First-principles data

cadmium metatantalate (C2/m, monoclinic)
functional: r²SCAN+rVV10
atomic volume: 13.2 Å^3/atom

LaCu₂HgSi (I4mm, tetragonal)
functional: PBEsol
remark: without LO-TO splitting
ω_max(Γ): 320 cm^-1

Cu₃AuInSn (P3m1, trigonal)
functional: N12
enthalpy of formation: -0.03 eV/atom

InBi₂Te (P1̄, triclinic)
functional: LDA
density of electronic states g(E) within roughly 0.4 eV on either side of the Fermi level: 0.316 states/eV per atom

LiScSeTe (P3m1)
functional: MVS
hole effective mass mh* harmonically averaged over directions: 0.359 m0

KMgCuSe₂ (P2/c, monoclinic), at 2 gigapascals
functional: HLE16
average high-frequency dielectric constant: 3.871
static refractive index n(0) averaged over directions: 1.967

AgAlTe2 (P-4m2)
functional: HSE06
me*: 0.15 m0

GaAl₂N₃ (Imm2, orthorhombic), at 3 gigapascals
functional: LDA
calculated energy band gap: 3.28 eV
measured: GaAl2N3 (alloy, P63mc): band gap = 4.87 eV (film, optical transmittance and reflectance)